MACE-MPA-0 (machine-learned potential) gives B2 PdCu (space group Pm-3m, No. 221) (ε_[110] = -1%, uniaxial) an E_strain of 0.392 meV per atom and a uniaxial tensile stress (negative in compression) of -0.871 GPa. PBEsol gives PbTiO3 (space group P4mm, No. 99) (under biaxial strain of +0.75% in the (001) plane) an E_strain of 0.689 meV per atom, an average in-plane stress (tensile positive) of 1.212 GPa, a longitudinal acoustic velocity (polycrystalline average) of 4.490 km s⁻¹, an aggregate shear-wave velocity VS of 2.539 km s⁻¹ and a Debye temperature from elastic constants of 362.4 K. When unstrained PbTiO3 (P4mm) is measured, the Debye temperature is 337 K (polycrystal, calorimetric, specific heat). PBE predicts that zinc-blende GaAs (space group F-43m, No. 216) (uniaxial [110] strain of -1.5%, laterally clamped) has an E_strain of 2.260 meV per atom and a uniaxial tensile stress (negative in compression) of -1.898 GPa. SevenNet-0+D3(BJ) (machine-learned potential) predicts that CsAu (space group Pm-3m, No. 221) (under biaxial strain of +1.6% in the (110) plane) has an E_strain of 1.570 meV per atom and an average in-plane stress (tensile positive) of 0.389 GPa. PET-OMat-S+D3(BJ) (machine-learned potential) gives frankdicksonite (BaF2) (ε_[001] = +2.4%, uniaxial) an E_strain of 2.448 meV per atom and a uniaxial tensile stress (negative in compression) of 1.604 GPa. TPSS gives MgAl2O4 spinel (space group Fd-3m, No. 227) (under biaxial strain of -1.5% in the (001) plane) an E_strain of 3.631 meV per atom and an average in-plane stress (tensile positive) of -3.895 GPa. r²SCAN predicts that zinc-blende AlP (+2.4% biaxial strain parallel to (001), zero out-of-plane strain) has an E_strain of 14.24 meV per atom and an average in-plane stress (tensile positive) of 4.481 GPa. PET-OMat-S (machine-learned potential) gives LaIrSi3 (space group I4mm, No. 107) (under biaxial strain of -1% in the (001) plane) an E_strain of 2.334 meV per atom and an average in-plane stress (tensile positive) of -2.129 GPa.